Computed values

| compound | symmetry | case | functional | remark | average volume per atom [Å3/atom] | measured |
|---|---|---|---|---|---|---|
| GeS2 | I-42d | -1% biaxial strain in the (100) plane | LDA | - | 21.4 | unstrained GeS2 (I-42d): volume = 22.88 Å³/atom (diffraction) |
| GeSeTe | #1 | - | rev-vdW-DF2 | - | 29.4 | - |
| PtHfGe | #62 | +1.5% biaxial strain parallel to (010) | MACE-MPA-0 (machine-learned potential) | - | 17.2 | - |
| Mg2CoSn | P63/mmc | - | r²SCAN | - | 18.0 | - |
| InPt2Y2 | #127 | - | PBEsol | - | 21.4 | - |
| ZnSnO3 | R-3c | - | PBEsol | - | 11.5 | - |
| ZnCu2GeS4 | #40 | +1.5% biaxial strain parallel to (100) | PBEsol | - | 18.7 | - |
| Pt7W | #139 | - | MACE-MPA-0 (machine-learned potential) | - | 15.6 | - |
| Zr4GaSi | I422 | - | HSE12 | - | 19.8 | - |
| Mg2SeS | P-4m2 | -1% uniaxial strain along [100] | mBEEF | - | 24.2 | - |
| CuAl3P2Te2 | P-4m2 | - | MACE-MPA-0 (machine-learned potential) | - | 24.2 | - |
| rhombohedral double perovskite TaBiBa2O6 | - | [11-20] axis strained uniaxially by -1.6% | PBEsol | doubtful: the cells may differ in a second way, such as a distortion that only some of them made, so their differences needn't come from the stated change | 15.5 | - |
| CuLi3Cl6 | #146 | - | PBEsol | - | 18.4 | - |
| Zn6Te5S | #23 | - | r²SCAN | - | 24.5 | - |
| RuTiSc | #47 | - | PET-OMat-S (machine-learned potential) | - | 17.3 | - |
| Cr3Ti3CN5 | #156 | - | r²SCAN | - | 9.4 | - |